formula	space group	system	functional	remark	result	observed
YLuSe2F2	R-3m	-0.8% biaxial strain in the (0001) plane	GGA-PBE	-	frequency of the lowest Γ-point optical mode (negative values denote imaginary frequencies) 42.99 cm-1; ε_∞ (isotropic average) 5.663	-
Al	Ia-3d	-	PET-OMat-S (machine-learned potential)	-	V/N 24 Å^3/atom	Al (Fm-3m): volume 16.60 Å³/atom (diffraction)
AlAsO4	I-4	-	MACE-MPA-0 (machine-learned potential)	without LO-TO splitting	highest optical phonon frequency at Γ 928 cm-1	-
MnCo4	R-3m	-	MACE-MPA-0 (machine-learned potential)	without LO-TO splitting	highest optical phonon frequency at Γ 204 cm-1	-
CoPdNi	P-3m1	-	GGA-PBEsol	-	V/N 12 Å^3/atom	-
BaSrSn2S6	P-6m2	-	GGA-PBEsol	-	formation enthalpy -1.0 eV atom⁻¹	-
SiGe	Pmna	-	r²SCAN	without LO-TO splitting	highest optical phonon frequency at Γ 497 cm-1	Si0.5Ge0.5 (diamond-type random alloy, Fd-3m): highest zone-centre phonon 490 cm⁻¹ (film, 300 K, Raman scattering)
Si5GeN8	Pm	(001) in-plane biaxial strain of +3%, no out-of-plane cell relaxation	GGA-PBE	-	directionally averaged hole effective mass (harmonic mean) 1.093 mₑ; average in-plane stress (tensile positive) 14.17 GPa	-
InNa3Se2	Pmmm	-	r²SCAN	-	frequency of the lowest Γ-point optical mode (negative values denote imaginary frequencies) -140.5 cm-1	-
Ba2In2O5	Ima2	+1.5% uniaxial strain along [001]	GGA-PBE	-	longest Ba–neighbour distance in the first coordination sphere 2.912 Å; average Poisson strain -0.405 %	-
Ge2Zn2SeTe3	P4/mmm	-	PET-OMat-S (machine-learned potential)	-	second-order elastic constant C44 21.19 GPa	-
In3BN4	P3m1	-	LAK	-	V/N 14 Å^3/atom	-